compound; symmetry; system; theory; remark; result; observed
Fe₄PbGe₆; I4̄2m; -; DFT-PBE; -; "a-axis lattice constant 6.197 Å; c 9.088 Å"; -
tetragonal BaTiO3; P4mm; +0.8% biaxial strain in the (100) plane; r2SCAN+D3(BJ); -; volume 12.9 A^3/atom; unstrained BaTiO3 (P4mm): volume 12.86 Å³/atom (diffraction)
HgS; P6₃mc; ε = +2% along [112̄0], all other strain components zero; SevenNet-l3i5 (machine-learned potential); -; "E_strained − E_unstrained 2.294 meV per atom; σ (uniaxial, tension positive) 1.349 GPa"; -
Ni4FeRu3; R-3m; -; RPBE; -; volume 12.5 A^3/atom; -
ZnTlGaO₄; R3m; (101̄0) in-plane biaxial strain of +0.75%; PET-MAD-S 1.6+D3(BJ) (machine-learned potential); -; "E_strained − E_unstrained 0.903 meV per atom; mean in-plane normal stress in the tension-positive convention 1.573 GPa"; -
VOCl; Pmmn; (001) in-plane biaxial strain of -2.4%; r2SCAN+D3(BJ); -; "max. atomic spin moment ms 1.873 Bohr magnetons; E_strained − E_unstrained 12.58 meV per atom; mean in-plane normal stress in the tension-positive convention -4.894 GPa"; unstrained VOCl (orthorhombic, Pmmn): ordered moment 1.48 μB (for V, 4 K)
MgCdZn2Te4; Pm; -; PET-OMAD-S+D3(BJ) (machine-learned potential); -; formation energy -0.39 eV per atom; -
Ruddlesden-Popper Sr₂TiO₄; -; (110) in-plane biaxial strain of -2%; DFT-PBE; doubtful; reciprocal of the direction-averaged inverse hole effective mass 1.532 m_0; -
Mg₂CdHgTe₄; Cm; -; DFT-PBE; -; reciprocal of the direction-averaged inverse hole effective mass 0.248 m_0; -
Ga2AlSbAs2; Cm; -; HSE06@PBE; -; calculated Eg 1.25 eV; -
wurtzite MgS; P63mc; +0.8% biaxial strain in the (0001) plane; DFT-PBEsol; -; "lowest ω_opt(Γ) (< 0 if imaginary) 88.16 cm⁻¹; average ε∞ 4.117; long-wavelength index of refraction (isotropic average) 2.029; birefringence n∥ − n⊥ relative to the optic axis 0.029"; "unstrained MgS (Fm-3m): refractive index 2.268 (at 589 nm, 298 K); unstrained MgS (rock-salt, Fm-3m): electronic permittivity 5.11"
W₂Mo₂Te₅SSe₂; Cm; -; optB88-vdW; doubtful; conduction-band effective mass 0.55 m_0; -
V₂Mo₂S₅Se₃; P3m1; with the lattice vectors of W₂Mo₂S₅Se₃; PBE+D3(BJ); -; "mean NN distance 2.417 Å; V-site bond length averaged over the 6 nearest neighbours 2.435 Å"; -
CoCrO₄; Cmcm; (010) in-plane biaxial strain of +2.4%; DFT-PBEsol; doubtful; density of electronic states g(E) within roughly 0.4 eV on either side of the Fermi level 0.658 states/eV per atom; -
ordered PdGe₀.₂₅Si₀.₇₅; Pm; -; DFT (LDA); -; volume 14.6 A^3/atom; -
WMoSe4; -; sheet; DFT-r2SCAN; -; VBM depth below vacuum 5.43 eV; -